Calculated properties

Task: estimate the GGA-PBEsol result for TaVPd2 (P4mm).
Answer: volume 15.0 Å³/atom

Q: What does r²SCAN give for Ti3Zn (Pm-3m)?
A: The volume is 16.0 Å³/atom.

Task: estimate the PET-OMat-S (machine-learned potential) result for Mn8Fe3NiAs4 (P-43m).
Answer: volume 11.9 Å³/atom

Q: What does GGA-PBEsol give for In3Ga3P2SbAs3 (P1)?
A: The volume is 25.4 Å³/atom.

Task: estimate the HSE12s result for Cs2TaBrCl3I2 (Fmm2).
Answer: volume 38.2 Å³/atom

Q: What does GGA-PBEsol give for MoNi2Cu (P4/mmm)?
A: The volume is 11.8 Å³/atom.

Q: What does GGA-PBEsol give for LiLa2ReO6 (P2_1/c)?
A: The volume is 12.2 Å³/atom.

Q: What does SOGGA give for CuPb2 (Fm-3m)?
A: The volume is 24.1 Å³/atom.

Q: What does SOGGA11-X give for LiAgHgSnS3Te (P1)?
A: The volume is 26.5 Å³/atom.

Task: estimate the HSE result for CsRu2P2 (I4/mmm).
Answer: volume 22.8 Å³/atom

Q: What does r²SCAN give for SnGe4Se3Te2 (I4mm)?
A: The volume is 25.8 Å³/atom.

Task: estimate the PET-OMat-S (machine-learned potential) result for PdCrO4 (Cmmm).
Answer: volume 10.4 Å³/atom

Task: estimate the SevenNet-l3i5 (machine-learned potential) result for Ba2Zn (I4/mcm).
Answer: volume 43.3 Å³/atom

Task: estimate the GGA-PBEsol result for Ba2Ca2Ag4TeS3F4 (I4mm).
Answer: volume 19.4 Å³/atom

Q: What does r2SCAN+D3(BJ) give for SnGeN2 (Ima2)?
A: The volume is 13.7 Å³/atom.

Task: estimate the GGA-PBEsol result for TaNbMoMn (P4mm).
Answer: volume 15.2 Å³/atom

Task: estimate the MACE-MPA-0 (machine-learned potential) result for SrRuGa (P4/nmm).
Answer: volume 24.9 Å³/atom

Task: estimate the HSE result for Pb5GeSe6 (P-62m).
Answer: volume 28.3 Å³/atom

Q: What does GGA-PBEsol give for Sc2Zr3Ti3P4 (Pmm2)?
A: The volume is 16.6 Å³/atom.

Q: What does EAM (force field) give for Co2Cu5 (C2/m)?
A: The volume is 11.6 Å³/atom.

Task: estimate the GGA-PBEsol result for Zr8Au4Zn3Hg (Immm).
Answer: volume 18.7 Å³/atom

Task: estimate the r²SCAN result for AgAlSTe (I2_12_12_1) (remark: doubtful: two programs disagree under PBEsol).
Answer: volume 25.6 Å³/atom

Q: What does GGA-PBEsol give for gadolinium scandate (P2_1/m)?
A: The volume is 13.7 Å³/atom.
In the lab, GdScO3 (Pnma) shows a volume of 12.47 Å³/atom (diffraction).

Q: What does PET-OMat-S (machine-learned potential) give for Cs3RbBa4As2Sb2 (I4mm)?
A: The volume is 50.3 Å³/atom.